Calculated properties

MnS (manganese sulfide) in R-3m, (0001) in-plane biaxial strain of -2.25% by PET-OMat-S (machine-learned potential) → cell volume per atom 15 Å3/atom [experiment: unstrained MnS (F-43m): volume = 21.95 Å³/atom (diffraction)]
Ga4PAs2Sb in Pm by PET-MAD-S 1.6 (machine-learned potential) → cell volume per atom 24 Å3/atom
NaTlF4 in R-3m by PET-MAD-S 1.6 (machine-learned potential) → cell volume per atom 13 Å3/atom
Ta3Fe2IrC in Fd-3m by GGA-PBE → cell volume per atom 14 Å3/atom
Ga4PBi2Sb in I-42m, at a pressure of 2 GPa by GGA-PBE → cell volume per atom 28 Å3/atom
BAl5N5P in P3m1, ε_[0001] = +0.8%, uniaxial by PET-OMat-S (machine-learned potential) → cell volume per atom 11 Å3/atom
HfZr4NbN6 in Cm, (001) in-plane biaxial strain of +3% by GGA-PBEsol → cell volume per atom 12 Å3/atom
wurtzite GaSb in P63mc by GGA-PBEsol → cell volume per atom 29 Å3/atom
Hf2SSe3 in P3m1, ε_[11-20] = +2.4%, uniaxial by PET-OMat-S+D3(BJ) (machine-learned potential) → cell volume per atom 24 Å3/atom
Co2Ag in I4/mmm, (001) in-plane biaxial strain of -2.4% by GGA-PBEsol → cell volume per atom 12 Å3/atom
TaSi5C3Ge3 in P3m1 by GFN1-xTB (tight binding) → cell volume per atom 16 Å3/atom
Lu2Si3N4O3 in P-421m by r²SCAN → cell volume per atom 11 Å3/atom
fluorite cadmium fluoride, at a pressure of 8 GPa by PET-OMAD-S (machine-learned potential) → cell volume per atom 12 Å3/atom [experiment: CdF2 (Fm-3m) at ambient pressure: volume = 13.03 Å³/atom (diffraction)]
Bi2InN3 in I4/mmm by GGA-PBE → cell volume per atom 16 Å3/atom
ZrSiO4 in C2 by SevenNet-0 (machine-learned potential) → cell volume per atom 24 Å3/atom [experiment: ZrSiO4 (I41/amd): volume = 10.88 Å³/atom (diffraction)]
TiTaSiGe in Pmmm, (001) in-plane biaxial strain of +1% by PET-OMat-S (machine-learned potential) → cell volume per atom 16 Å3/atom